Calculated properties

Formula, Symmetry, System, Method, Remark, Result, lab value
B1 Co1 Ni1, Fmmm, -, SevenNet-0 (machine-learned potential), -, minimum optical phonon frequency ω_min at the Γ point (imaginary modes negative) -195.1 cm-1, -
Bi2 Mn1 Te4, R3̄m, -, DFT-LDA, -, calculated bandgap 0.27 eV, "band gap 0.17 eV (single crystal, 30 K, infrared interband onset)"
Cd3 S1 Se1 Te1, P3m1, -, GGA-PBEsol, doubtful, G_VRH 9.93 GPa; Hill-averaged Young's modulus 27.91 GPa; C11 62.12 GPa; C12 48.45 GPa; C13 36.41 GPa; C33 77.72 GPa, -
ordered Al₀.₅Ga₀.₅As, P4/mmm, -, GGA-PBE, -, density of states within about 0.4 eV of the Fermi energy 0.441 states/eV per atom, -
inverse spinel MgGa2O4, Imma, "neutral Ga vacancy (4-fold site), 28-atom cell, from the pure elements", GGA-PBE, -, formation enthalpy 9.28 eV, -
(100)-oriented Al3 As6 Ga1 In2 surface, C2/m, 13.6 Å film, DFT-LDA, -, vacuum work function 4.57 eV, -
WO₂F₂ (tungsten dioxydifluoride), Cmcm, "nanosheet, 1 layer", rev-vdW-DF2, -, cleaving energy 0.27 J/m2, -
In2S2Te, C2, -, GGA-PBE, -, E_form -0.38 eV per atom, -
Co3 Ge2 Si1 Ti3, P3, -, DFT-LDA, -, density of states within about 0.4 eV of the Fermi energy 0.778 states/eV per atom, -
As2 Mn1 Nb1, P3̄m1, -, GGA-PBE, -, magnetic moment per atom 0.73 μB per atom, -
(100)-oriented orthorhombic YTiO₃ surface, -, 5.7 Å film, SevenNet-0 (machine-learned potential), -, surface energy γ 0.96 J/m2, -
(111)-oriented cubic cadmium difluoride surface, -, 9.5 Å film, HSE06@PBE, -, calculated bandgap 5.12 eV, "bulk CdF2 (cubic fluorite, Fm-3m): band gap 8.0 eV"
WVS3Se, P3m1, "Bi substituting for V, 1 in 4", rVV10, -, density of states within about 0.4 eV of the Fermi energy 0.352 states/eV per atom; spin polarization P close to the Fermi level 6.75 %; net spin magnetic moment per cell 1.894 Bohr magnetons; maximum site-projected spin moment 0.600 Bohr magnetons, -
InGaSe2, P63mc, "sheet, 4 layers", PBE+D3(BJ), -, calculated Eg (direct) 0.629 eV, -
MgZn2HgTe4, I-42m, -, GGA-PBE, doubtful: it includes the strain energy of another functional's geometry, "energy of mixing ΔE_mix (reference states: MgZn₃Te₄ and MgHg₃Te₄, both in space group I4̄2m) 5.641 meV atom⁻¹", -
ZrHf3O8, C2/m, -, optB88-vdW, -, E_form -3.85 eV per atom, -